Compound & Space group & Case & Theory & Remark & Result & experiment \\
\hline
(10-10)-oriented β-niobium subcarbide surface & - & film thickness 6.2 Å & r2SCAN+SOC & - & E_vac − EF 3.52 eV & - \\
CdAs2 & I4122 & Mo substituting for Cd, 1 in 16 & SCAN+rVV10 & doubtful: the moment doesn't fit the electron count, so bands are partly filled on this k-mesh & total magnetic moment per cell 3.752 μB; largest atomic spin magnetic moment 2.892 μB & - \\
La₂CoAlO₆ & R-3 & - & DFT (r2SCAN) & - & volume per atom 10.9 Å³/atom & - \\
NbW₂SnS₈ & P3m1 & neutral missing S atom (site 4 of 8), 36-atom simulation cell & mBEEF & - & electronic density of states near the Fermi level (within about 0.4 eV) 0.136 states/eV per atom & - \\
Ba₄H₄Se₄I₃Br & Cm & - & PBEsol+D3(BJ) & - & hole effective mass (harmonic mean over directions) 2.157 m_e & - \\
(010)-oriented wolframite-type scandium niobate surface & P2/c & film thickness 5.7 Å & hybrid DFT (HSE06) & - & calculated band gap Eg 5.60 eV & bulk ScNbO4 (monoclinic wolframite-type, P2/c): band gap = 4.8 eV (powder, UV-vis diffuse reflectance) \\
RuPt2Ni2Al5 & P4mm & neutral Pt-on-Ni antisite (14-fold site), 40-atom cell & DFT-PBEsol & - & electronic density of states near the Fermi level (within about 0.4 eV) 0.380 states/eV per atom & - \\
Sr4BiBr5 & C2/m & - & MGGAC & - & hole effective mass (harmonic mean over directions) 0.649 m_e & - \\
Pt₄NiPd₅Cu₂ & I4/mmm & - & DFT-PBEsol & - & excess enthalpy over a mechanical mixture of P4/mmm Pt₂Pd₃Cu and P4/mmm Pt₂Ni₃Cu -9.606 meV atom⁻¹; Voigt-Reuss-Hill Poisson ratio ν_VRH 0.348; polycrystalline longitudinal elastic wave velocity vl 4.670 km/s; shear sound speed (polycrystalline) 2.253 km/s; Debye temperature (elastic) 313.8 K & - \\
V₄Cr₂Mn₃ & P-3m1 & - & PET-OMat-S (machine-learned potential) & - & Hill shear modulus 98.77 GPa; polycrystalline Young's modulus (Hill) 256.4 GPa; elastic stiffness c11 335.8 GPa; elastic stiffness c12 140.6 GPa; elastic stiffness c13 158.8 GPa; elastic stiffness c33 317.3 GPa & - \\
MgSn₂As₂ & - & (11-20) film, slab thickness of about 8 Å, indexed in the ordered cell, Sn atoms nearest the surface replaced with Zn & BEEF-vdW & - & E_vac − EF 4.89 eV & - \\
Ge₃Si & R-3 & As-on-Si substitution, 1 in every 16 substituted & DFT (r2SCAN) & - & length of lattice vector a 9.729 angstrom; cell length c 5.985 angstrom; doped-site bond distance d_avg, averaged over the 4 nearest neighbours 2.504 angstrom; volume change per atom 0.469 % & - \\
Co₃Al₄ & R-3m & - & EAM (force field) & - & volume per atom 12.8 Å³/atom & - \\
TaWMo₂N₄ & P-3m1 & neutral H in an interstitial position, 32 atoms per supercell, pure elements as reference & PET-OMat-S (machine-learned potential) & - & formation energy E_f 1.71 eV & - \\
HfZrNb2Se6Te2 & Pm & - & hybrid DFT (HSE06) & doubtful: it includes the strain energy of another functional's geometry & formation energy from the elements -1.06 eV atom⁻¹ & - \\
(11-20)-oriented V₄AuSiC₂ surface & P-6m2 & film thickness 5.8 Å & DFT (r2SCAN) & - & mean NN distance 2.111 angstrom; film thickness (nucleus to nucleus) 4.501 angstrom; separation of the closest pair of atoms 1.888 angstrom & - \\
Ba2CuP2O8 & - & (001) film, about 13 Å thick, with S for the outermost O & DFT-PBEsol & - & largest atomic spin magnetic moment 0.538 μB & - \\
Fe₇Ni₂ & - & (0001) film, approx. thickness: 7 Å, orientation: {111} (parent cubic basis), substitution: Ru for outermost Fe & optPBE-vdW & - & electronic density of states near the Fermi level (within about 0.2 eV) 1.843 states/eV per atom; near-EF spin polarization -3.05 %; largest atomic spin magnetic moment 2.588 μB & - \\
CrAl & Pnma & (010) surface, 4.1 Å film & PBEsol+SOC & - & largest atomic spin magnetic moment 0.276 μB; highest atom-resolved orbital moment mL in absolute value 0.005 μB & - \\
Hf3Nb2C3N2 & I4/mmm & - & r2SCAN+SOC & - & electronic density of states near the Fermi level (within about 0.2 eV) 0.309 states/eV per atom & - \\
Ca2ZrPd9 & P4/mmm & neutral Zr interstitial, 24-atom cell & HSE12s & doubtful: the cell, or its vacuum, may be too small for this result & electronic density of states near the Fermi level (within about 0.4 eV) 0.275 states/eV per atom & - \\
SrMg₂Ag₉ & R-3m & neutral missing Mg atom, 48 atoms per supercell, pure elements as reference & optPBE-vdW & doubtful: it includes the strain energy of another functional's geometry & formation energy E_f 1.24 eV & - \\
CaIrP & I4₁md & - & DFT-PBEsol & - & lowest zone-center optical phonon frequency (negative if imaginary) 75.15 cm-1 & - \\
A15 niobium-germanium & - & Sb-on-Nb substitution, 1 in every 24 substituted & optB88-vdW & - & electronic density of states near the Fermi level (within about 0.4 eV) 0.859 states/eV per atom & - \\